DFT results

Calculations on Cr3Ni in #65 with SevenNet-0 (machine-learned potential) (remark: doubtful: it relaxed to a cell whose proportions differ from the given one's by over 8%) yield a minimum optical phonon frequency ω_min at the Γ point (imaginary modes negative) of 71.12 cm^-1.

With r²SCAN+rVV10, we obtain for CrMn2I6 in #12 ((001) in-plane biaxial strain of +1%) a first-shell Mn bond distance (max.) of 2.944 Å and an εzz (z normal to the (001) plane) of -0.611 %.

Calculations on Zr2FeAs2 in #194 with r2SCAN meta-GGA yield a formation energy from the elements of -0.9 eV per atom.

With DFT (PBEsol), we obtain for CuAl3P2Te2 in #115 (remark: without LO-TO splitting) a maximum zone-center phonon frequency (no LO-TO splitting) of 414 cm^-1.

With r2SCAN meta-GGA, we obtain for CrRhNi2 in #22 ((001) in-plane biaxial strain of +2.4%) (remark: doubtful) a first-shell Cr bond distance (max.) of 2.616 Å and an εzz (z normal to the (001) plane) of -2.461 %.

With HSE06 hybrid DFT, we obtain for MgPd2Zn in #221 (remark: doubtful: the k-mesh, or the interpolation on it, may be too coarse) a density of states N(E) averaged over approximately EF ± 0.4 eV of 0.283 states/eV per atom.

Calculations on PdO2F2 in P-1 with r²SCAN+D3(BJ) yield a cell volume per atom of 12 Å³/atom.

With DFT (PBEsol), we obtain for Ru5Pt4Mn in #123 (remark: not the ground state; doubtful) a second-order elastic constant C33 of 470.1 GPa, a second-order elastic constant C44 of 209.8 GPa, a Poisson's ratio from the Hill-averaged bulk and shear moduli of 0.274, a polycrystalline longitudinal sound velocity of 5.792 km s⁻¹, a transverse elastic wave velocity in the polycrystal of 3.234 km s⁻¹ and a Debye temperature ΘD from the average sound velocity of 448.0 K.

Calculations on HfMn2Zn3 in #123 (lattice parameters set to HfTi2Zn3 values) with PET-OMat-S (machine-learned potential) yield a modulus of rigidity (Hill average) of 28.57 GPa, an aggregate Young's modulus Y (VRH) of 74.85 GPa, a second-order elastic constant C11 of 74.04 GPa, a second-order elastic constant C12 of 66.01 GPa, a second-order elastic constant C13 of 57.12 GPa and a second-order elastic constant C33 of 82.42 GPa.

With rMS-RPBEl, we obtain for theta-MnN in I4/mmm a density of states N(E) averaged over approximately EF ± 0.4 eV of 0.326 states/eV per atom and a maximum local spin moment of 3.488 μ_B. In the lab, MnN (theta-MnN, tetragonally distorted NaCl type, I4/mmm) shows an ordered moment of 3.3 μB (for Mn, 300 K, neutron powder diffraction).

Calculations on Mg4IrPtAl2 in P-6m2 (+2% biaxial strain in the (0001) plane, other dimensions held) with DFT-LDA yield a density of states N(E) averaged over approximately EF ± 0.2 eV of 0.490 states/eV per atom.

With HSE06 hybrid DFT, we obtain for Pb6SnSSe6 in R3m a theoretical band gap of 0.5 eV.

Calculations on Ru5Al6 in #71 with PET-OMat-S (machine-learned potential) yield a modulus of rigidity (Hill average) of 80.61 GPa, an aggregate Young's modulus Y (VRH) of 208.3 GPa, a Poisson's ratio from the Hill-averaged bulk and shear moduli of 0.292, a polycrystalline longitudinal sound velocity of 6.300 km s⁻¹, a transverse elastic wave velocity in the polycrystal of 3.414 km s⁻¹ and a Debye temperature ΘD from the average sound velocity of 464.4 K.

With DFT-LDA, we obtain for Nb2MoAl in #221 (remark: doubtful: it includes the strain energy of another functional's geometry) a formation energy from the elements of -0.1 eV per atom.

Calculations on HfPdPb in F-43m with MACE-MPA-0 (machine-learned potential) yield a formation energy from the elements of -0.4 eV per atom.

Calculations on Pd3Co2In2 in C2/m with DFT (PBEsol) yield a cell volume per atom of 15 Å³/atom.

Calculations on MgHg5S6 in #21 with r2SCAN meta-GGA yield a minimum optical phonon frequency ω_min at the Γ point (imaginary modes negative) of 18.71 cm^-1.

With mBJ, we obtain for Sr2Sc2O5 in #123 (uniaxial [100] strain of -3%) (remark: doubtful) a mh* (harmonic average over directions) of 1.354 mₑ.

Calculations on MnPdP in #59 (udud magnetic order) with DFT (PBEsol) yield a cell volume per atom of 13 Å³/atom.

With PBEsol+DMFT, we obtain for CoNiSn in #189 a largest screened d-shell local moment in the paramagnetic phase of 0.525 μ_B, a largest unscreened (instantaneous) d-shell local moment of 1.479 μ_B and a mass enhancement m*/m of 1.832.

Calculations on Mn2RuGa in #123 (pressure: 8 GPa) with PBEsol+SOC yield a net magnetization of 0.0 Bohr magnetons per atom. When Mn2RuGa (C1b, F-43m) is measured, the saturation moment per atom is 0.1 μB (cubic film).

With DFT (PBEsol), we obtain for Hf2PdSb3 in #115 a cell volume per atom of 21 Å³/atom.

With LAK, we obtain for Ti3In in #139 (remark: doubtful: it includes the strain energy of another functional's geometry) a formation energy from the elements of -0.1 eV per atom.

With HSE06 hybrid DFT, we obtain for Cu4Cd2HfSnS8 in Amm2 (-0.8% uniaxial strain along [100]) a first-shell Hf bond distance (max.) of 2.398 Å and an average Poisson strain of 0.279 %.

With PBEsol+D3(BJ), we obtain for ZnInGaSe3Te in #1 (uniaxial [100] strain of -1.2%) a theoretical band gap of 1.1 eV.

With HSE06 hybrid DFT, we obtain for VAu4 in #12 ((001) in-plane biaxial strain of -1.6%) a cell volume per atom of 17 Å³/atom.

With PBEsol+DMFT, we obtain for YPtPdIn in #186 a largest screened d-shell local moment in the paramagnetic phase of 0.013 μ_B, a largest unscreened (instantaneous) d-shell local moment of 0.710 μ_B and a mass enhancement m*/m of 1.003.

With TPSSh, we obtain for MgPb3S4 in C2/m (+2% biaxial strain in the (001) plane) a theoretical band gap of 1.4 eV.

With DFT-LDA, we obtain for CrRh3 in #221 ((001) in-plane biaxial strain of -1%) a density of states N(E) averaged over approximately EF ± 0.2 eV of 0.881 states/eV per atom, a mean Fermi speed of 4.972 10⁵ m/s, a spin polarization near the Fermi level of 39.52 %, a maximum local spin moment of 1.319 μ_B, a magnetocrystalline anisotropy K per atom (K > 0 for an easy axis) of 0.002 meV per atom and a magnetocrystalline anisotropy constant K (K > 0 for an easy axis) of 0.030 MJ/m³.

With DFT (PBEsol), we obtain for Ti6RuRh in I4/mmm (remark: without LO-TO splitting) a maximum zone-center phonon frequency (no LO-TO splitting) of 286 cm^-1.

With BEEF-vdW, we obtain for CoPd2Ni9 in #139 (67% unlike-species pairs, I4/mmm ordering) a theoretical band gap of 0.0 eV.

Calculations on ilmenite-type zinc tin trioxide in #148 with DFT (PBEsol) yield a bulk modulus of 163 GPa.